Simulation summary

crystal	symmetry	theory	result	lab value
LuNi	Pnma	r²SCAN	E_form -0.45 eV per atom	formation enthalpy = -95 kJ/mol (give or take 0.023, by high-temperature direct synthesis calorimetry)
BaLaMgSbO6	Pc	r²SCAN	D_calc 6.55 g/cm3; formation energy ΔEcp relative to the most competing phases 22 meV atom⁻¹; cohesive energy (E_coh) 5.55 eV per atom	-